{"formula": "Al4PAs3", "sg": "P3m1", "xc": "r2SCAN meta-GGA", "V/N [Å³/atom]": 22.3}
{"formula": "BaSr3O4", "sg": "Pm-3m", "case": "+2% biaxial strain in the (001) plane", "xc": "rigid-ion Morse (force field)", "lowest optical-branch frequency at the BZ center (negative for an imaginary mode) [cm-1]": 76.91}
{"formula": "Ca6Se3TeS2", "sg": "C2/m", "xc": "HSE06 hybrid DFT", "mean distance between the calcium site and the 6 closest atoms [Å]": 2.973}
{"formula": "CuCdInS3", "sg": "Cm", "xc": "r2SCAN meta-GGA", "bulk modulus B [GPa]": 68}
{"formula": "Ga5P4As", "sg": "R3m", "xc": "HSE06 hybrid DFT", "calculated bandgap [eV]": 2.03, "experimental value": "Ga5P4As (alloy, F-43m): band gap 2.2 eV (300 K)"}
{"formula": "Zn3In3As2PTe3", "sg": "Cm", "xc": "DFT (PBEsol)", "longitudinal sound velocity vl (polycrystalline) [km/s]": 3.981, "polycrystalline transverse sound velocity [km/s]": 2.139, "Debye temperature from elastic constants [K]": 235.3}
{"formula": "Lu3HfPd4", "sg": "Cm", "xc": "HSE06 hybrid DFT", "V/N [Å³/atom]": 20.5}
{"formula": "CoPtNi2", "sg": "P4/mmm", "xc": "SevenNet-0 (machine-learned potential)", "second-order elastic constant C44 [GPa]": 90.64, "Poisson's ratio (Voigt–Reuss–Hill average)": 0.362, "longitudinal sound velocity vl (polycrystalline) [km/s]": 4.830, "polycrystalline transverse sound velocity [km/s]": 2.247, "Debye temperature from elastic constants [K]": 327.3}
{"formula": "NaIrS2", "sg": "R-3m", "xc": "r2SCAN+D3(BJ)-ATM", "static relative permittivity": 11.2}
{"formula": "KLa2NbO6", "sg": "C2/m", "case": "(001) plane strained biaxially by -2%", "xc": "r2SCAN meta-GGA", "V/N [Å³/atom]": 15.4}
{"formula": "RbSrCO3F", "sg": "P-6m2", "case": "+2% biaxial strain parallel to (10-10), zero out-of-plane strain", "xc": "HSE06 hybrid DFT", "calculated direct gap Eg,dir [eV]": 5.822}
{"formula": "HgZn2CdSSe3", "sg": "Cm", "case": "+1.5% biaxial strain parallel to (001), zero out-of-plane strain", "xc": "PET-OMat-S (machine-learned potential)", "lowest optical-branch frequency at the BZ center (negative for an imaginary mode) [cm-1]": 29.15}